DFT results

compound & space group & system & measured & method & remark & result \\
\hline
bismite (Bi₂O₃) & - & - & static permittivity = 18.2 (298 K, at 2 MHz) & r2SCAN & - & static relative permittivity 31.8 \\
trigonal ordered Ti₀.₅Zr₀.₅Se₁.₅Te₀.₅ & P3m1, trigonal & - & - & r²SCAN+rVV10 & - & mass per unit volume 5.579 g/cc; average nearest-neighbor distance ⟨dNN⟩ 2.660 Å; lattice constant a 3.709 Å; c-axis length 12.58 Å; mean distance d_avg of the 6 nearest atoms from the Ti site 2.589 Å \\
monoclinic AsTe₂ & C2/m, monoclinic & - & - & PET-OMat-S (machine-learned potential) & - & ΔHf 0.02 eV/atom \\
Ti6In2O & P4/mmm & - & - & r2SCAN & - & density of states within about 0.2 eV of the Fermi energy 1.107 states/eV per atom \\
Ti3Ga & Pmmn & - & - & r2SCAN & - & electron-phonon coupling constant λ 0.463; electron MFP at room temperature 2.717 nm \\
tetragonal Ir₅Cd & P4/mmm, tetragonal & - & - & HSE06 & - & second-order elastic constant C33 426.6 GPa; second-order elastic constant C44 118.2 GPa; VRH Poisson's ratio 0.286; aggregate compressional wave velocity VP 4.897 km s⁻¹; speed of sound (shear waves, polycrystal) 2.681 km s⁻¹; Debye temperature ΘD from the average sound velocity 362.4 K \\
rhombohedral AlCl₃ & R3̄, rhombohedral & under 3 GPa & AlCl3 (C2/m) at ambient pressure: volume = 22.09 Å³/atom (diffraction) & rVV10 & - & volume per atom 20.3 A^3/atom \\
rhombohedral LiNbO₃ & R3c, rhombohedral & +1% (0001) biaxial strain, out-of-plane dimension fixed & - & r²SCAN+rVV10 & - & energy relative to the unstrained structure 1.786 meV per atom; mean in-plane normal stress in the tension-positive convention 2.666 GPa \\
La3Rh2In3 & P-62m & - & - & PBEsol & - & volume per atom 24.7 A^3/atom \\
MgCdSeTe & R3m & - & - & rMS-RPBEl & - & volume per atom 31.6 A^3/atom \\
trigonal Ga₂Al₄P₅As & P3m1, trigonal & - & - & GFN1-xTB (tight binding) & without LO-TO splitting & ω_max(Γ) 428 1/cm \\
rhombohedral Sc₂YAl₂N₅ & R3m, rhombohedral & - & - & r²SCAN+D3(BJ) & without LO-TO splitting & ω_max(Γ) 728 1/cm \\
hexagonal Mg₂RuGa & P6₃/mmc, hexagonal & - & - & PBEsol & - & ΔHf -0.17 eV/atom \\
tetragonal Zr₂CuSn & P4/mmm, tetragonal & - & - & PBEsol & - & volume per atom 19.0 A^3/atom \\
rhombohedral CsBrF₂ & R3̄m, rhombohedral & (0001) biaxial strain, ε = -0.75% & - & PBEsol & - & volume per atom 22.9 A^3/atom \\
rhombohedral HgSc₄As₄Se & R3m, rhombohedral & uniaxial strain ε = +1.5% along [112̄0] & - & HSE06 & - & calculated Eg (direct) 2.161 eV; energy relative to the unstrained structure 0.545 meV per atom; applied uniaxial stress (σ > 0 for tension) 0.398 GPa \\